- TaRe (Cmmm), neutral Re vacancy, 32-atom cell: LDA average outward relaxation of the first-neighbor shell around the defect -0.013 Å, largest atomic shift in the host crystal 0.048 Å
- Zr3Sn3N8 (R-3m), neutral Zr vacancy (6-fold site), 28-atom cell: r2SCAN computed largest spacing between adjacent energy levels near the Fermi level 1.807 eV, computed HOMO-LUMO energy gap ΔEHL 0.000 eV
- GaAl₂As₃ (Immm): LDA compression modulus 89 GPa
- omega-Zr (P6/mmm), (0001) surface, 5.2 Å film: r2SCAN mean density of states in a window of roughly ±0.2 eV centred on EF 1.331 states/eV per atom
- ZnSiS3 (R3m), sheet, 3 layers: optB88-vdW cleavage energy 0.50 J/m^2
- Ru₂IrCo (P3m1), Au atom occupying a Ru lattice site (AuRu) (site 2 of 6), 5.56% Au substitution: PBE lattice parameter a 2.708 Å, c-axis lattice parameter 25.46 Å, mean distance between the dopant and its 12 nearest neighbours 2.719 Å, relative change in mean atomic volume 0.693 %
- Ti₃MoCo₂ (Fmm2), (110) surface, 6.4 Å slab: PET-OMat-S (machine-learned potential) surface energy 2.26 J/m^2
- WMo₆ (R3̄), (112̄0) surface, 5.9 Å slab: r2SCAN (remark: doubtful: it includes the strain energy of another functional's geometry) surface energy 3.30 J/m^2
- alpha-Sn (Fd3̄m): LDA mean density of states in a window of roughly ±0.4 eV centred on EF 0.053 states/eV per atom, VRH shear modulus G 27.72 GPa, Hill-averaged Young's modulus 69.18 GPa, elastic stiffness c11 72.32 GPa, elastic stiffness c12 32.39 GPa, elastic stiffness c44 34.54 GPa [experiment: C11 69 GPa (cubic, single crystal), C12 29.3 GPa (inelastic neutron scattering), C44 36.2 GPa (gray tin); Sn (I41/amd): shear modulus 19 GPa (single crystal), Young's modulus 55 GPa (polycrystal, rolled)]
- LiBO₂ (I4̄2d), (110) surface, 6.0 Å slab: PET-OMAD-S+D3(BJ) (machine-learned potential) surface energy 1.27 J/m^2
- GeSi3 (C2/m), (100) surface, 6.3 Å film, hydrogen-capped: PBEsol film thickness t between the outermost non-hydrogen atom centers 3.878 Å, d_min (non-H atoms only) 2.344 Å
- Al₂PSb (Cm): PBE heat of formation -0.35 eV/atom
- PtCdPb, (110) film, about 9 Å thick: LDA mean density of states in a window of roughly ±0.2 eV centred on EF 0.470 states/eV per atom
- CdI2-type MgCl₂, neutral missing Mg atom (VMg), +1% biaxial strain in the (0001) plane, 27-atom supercell: rVV10 net spin magnetic moment per cell 2 μB, maximum site-projected spin moment 0.217 μB
- Li₂ZrMoO₆ (R3), neutral Mo on the Zr site (MoZr), supercell size: 40 atoms: PBE net spin magnetic moment per cell 2 μB
- CdZn₄Se₅ (I4̄m2), (100) surface, 8.2 Å slab: PBE E_vac − E_CBM 4.05 eV